Simulation summary

[MACE-MPA-0 (machine-learned potential)] rhombohedral Sr₃NiO₄ (R3̄c): V/N = 16.0 A^3/atom
[DFT-HSE06] orthorhombic MgGa₂GeN₄ (Amm2): V/N = 11.6 A^3/atom
[HISS] Mg3Y2LuN3O3 (C2/m): V/N = 12.3 A^3/atom
[DFT-r2SCAN] Ta5VRhNi (P1): V/N = 16.0 A^3/atom
[DFT-PBEsol] Mg2MnSe3 (Imm2), at 4 GPa: V/N = 23.8 A^3/atom
[DFT-r2SCAN] tetragonal Pb₂SnSiP₄ (I4̄): V/N = 25.0 A^3/atom
[DFT-r2SCAN] monoclinic PbMgSSe (P2/m): V/N = 24.2 A^3/atom
[rigid-ion Morse (force field)] rhombohedral Sc₂O₃ (R3̄c): V/N = 11.7 A^3/atom; vs experiment: Sc2O3 (Ia-3): volume = 11.92 Å³/atom (diffraction)
[DFT-r2SCAN] monoclinic Fe₆Al₂PN (C2/m): V/N = 11.9 A^3/atom
[DFT-r2SCAN] rhombohedral Mg₂ZrPbO₆ (R3), (0001) biaxial strain, ε = +1%: V/N = 11.9 A^3/atom
[r2SCAN+D3(BJ)] orthorhombic CH₃Cl₃Sn (Pnma), P = 1 GPa: V/N = 17.7 A^3/atom; vs experiment: CH3Cl3Sn (Pnma) at ambient pressure: volume = 20.38 Å³/atom (293 K, diffraction)
[MACE-MPA-0 (machine-learned potential)] Ce2O2Te (I4/mmm): V/N = 21.0 A^3/atom; vs experiment: volume = 21.57 Å³/atom (diffraction)
[DFT-PBEsol] rhombohedral Co₃Pt₂Ni₃ (R3m): V/N = 11.9 A^3/atom
[rVV10] monoclinic C₄Te₆ (P2₁/c): V/N = 27.7 A^3/atom
[DFT-HSE06] hexagonal Na₂TaVS₄ (P6̄): V/N = 16.9 A^3/atom
[DFT-r2SCAN] Y3InN2 (P63/mmc), at 8 GPa: V/N = 17.8 A^3/atom